compound, symmetry, case, functional, remark, result, experiment
PbSb2Te4, -, sheet, PBEsol, -, average in-plane Young's modulus of the sheet 76.57 N/m, -
In₆As₅Sb, #6, shear strain of +1.5% between the [010] and [100] directions, r2SCAN, -, strain-induced change in total energy 0.580 meV/atom; shear stress 0.424 GPa, -
BaSrZr₂O₆, #38, -, SevenNet-l3i5 (machine-learned potential), -, E_form -3.21 eV/atom, -
trigonal Te, #152, -, PBE, -, single-crystal elastic constant C33 64.70 GPa; single-crystal elastic constant C44 29.83 GPa; ν_VRH 0.211; longitudinal sound speed in the polycrystalline material 2.596 km/s; transverse sound velocity vt of the polycrystalline aggregate 1.570 km/s; θD^el 158.4 K, "C33 72.2 GPa (trigonal, adiabatic), C44 31 GPa, Poisson's ratio 0.33 (hexagonal), longitudinal speed of sound 2610 m/s (hexagonal, 293 K), transverse speed of sound 1.41 km/s (polycrystal, 98% dense, ultrasonic pulse-echo), Debye temperature 152 K (calorimetric, low-temperature limit)"
Ga₂PAs, #8, -, PBEsol, -, shortest Ga–neighbor distance in the first coordination shell 2.345 angstrom; d_max from Ga to its first coordination shell 2.451 angstrom, -
NaHg₂, #227, at p = 2.5 GPa, PBE, doubtful, density of states within about 0.2 eV of the Fermi energy 0.345 states/eV per atom, -
CsCl-type RbBr, Pm-3m, -, optB88-vdW, -, theoretical VBM–CBM gap 4.25 eV, "RbBr (rocksalt, Fm-3m): band gap 7.4 eV"
Al₃P₂As, #8, lattice parameters set to Ga₃P₂As values, HSE06@PBE, -, theoretical VBM–CBM gap 2.52 eV, -
Ge₃Si₅, #6, -1.6% uniaxial deformation along [100], GFN1-xTB (tight binding), doubtful: the gap is so narrow that the bands may be crossed or inverted, theoretical VBM–CBM gap 0.10 eV, -
TiSnO₄, #65, -, MACE-MPA-0 (machine-learned potential), -, GH 93.83 GPa; aggregate Young's modulus Y (VRH) 241.2 GPa, -
Zn₂Sn₂P₃As, #5, -1% equibiaxial strain in (010), HSE06@PBE, -, theoretical VBM–CBM gap 1.40 eV, -
LiAgGeO3, Pmm2, -0.5% uniaxial strain along [001], PBE, -, strain-induced change in total energy 0.041 meV/atom; axial stress under uniaxial loading (tensile positive) -0.123 GPa, -
VO, I-4m2, -, LDA, -, mean atomic volume 9.9 Å3/atom, VO (Fm-3m): volume 8.74 Å³/atom (diffraction)
CoCu₃Al₃, #44, +2.25% equibiaxial strain in (100), PBEsol, -, mean atomic volume 12.7 Å3/atom, -
YInN₂, #8, +2.4% equibiaxial strain in (010), PBEsol, -, theoretical VBM–CBM gap 0.92 eV, -
NbGe, Fm-3m, -, PBEsol, -, E_form -0.16 eV/atom, -
ZnTe, #181, -, HSE06@PBE, -, theoretical VBM–CBM gap 0.98 eV, "ZnTe (cubic, F-43m): band gap 2.25 eV (300 K)"
Ga₄PN₃, #215, -, PBEsol, -, Vickers hardness (empirical model) 12.21 GPa; longitudinal sound speed in the polycrystalline material 6.817 km/s; transverse sound velocity vt of the polycrystalline aggregate 3.841 km/s; θD^el 536.5 K, -
Sn₂PbSeTe₂, #156, -, PBE0@PBE, -, theoretical smallest valence-to-conduction band gap at the same k-point 0.934 eV, -
SiO₂, #152, -, HSE06+D4, -, theoretical VBM–CBM gap 7.85 eV, "band gap 9.0 eV (quartz, approximate)"
delta-MoN, #186, +0.75% uniaxial deformation along [0001], PBE, -, density of states within about 0.4 eV of the Fermi energy 0.418 states/eV per atom; axial stress under uniaxial loading (tensile positive) 4.428 GPa, -
Ca₃BiCl₃, #221, -, HSE06@PBE, -, theoretical VBM–CBM gap 2.72 eV, -
FePtPdNi, #47, -, PBEsol, -, density of states within about 0.2 eV of the Fermi energy 0.847 states/eV per atom; average vF 3.064 10⁵ m/s; electron spin polarization in an energy window around EF -56.36 %; largest atomic spin magnetic moment 3.094 Bohr magnetons, -
wurtzite AlAs, -, -, PBEsol, -, "density 3.705 g/cm³; nearest-neighbor distance averaged over all atoms 2.455 angstrom; length of lattice vector a 4.004 angstrom; length of lattice vector c 6.580 angstrom; ⟨dNN⟩ (As site, 4-fold coordination) 2.457 angstrom", "AlAs (zincblende, F-43m): density 3.76 g/cm³"
2H-Ag, -, +1.5% equibiaxial strain in (11-20), PBEsol, doubtful, strain-induced change in total energy 3.073 meV/atom, -
CdGeSTe, #160, -, PBEsol, -, E_form -0.27 eV/atom, -
RuNbO4, I-4m2, -, r2SCAN, -, E_form -1.94 eV/atom, -
VTa2NbO8, Pm, -, PBEsol, -, magnetic moment per atom 0.22 μ_B/atom, -
TaSi2, Fm-3m, -, PBE, -, density of states within about 0.2 eV of the Fermi energy 0.756 states/eV per atom; energy relative to the MoSi₂-type phase 833.5 meV/atom, -
PbSn₂O₃, #129, -0.75% uniaxial deformation along [001], LDA, -, strain-induced change in total energy 0.105 meV/atom; axial stress under uniaxial loading (tensile positive) -0.262 GPa, -
SiAl₇, #123, -, r2SCAN, -, mean atomic volume 15.6 Å3/atom, -
PtCo₃SiGe₃, #6, -, PBEsol, -, density of states within about 0.2 eV of the Fermi energy 0.403 states/eV per atom, -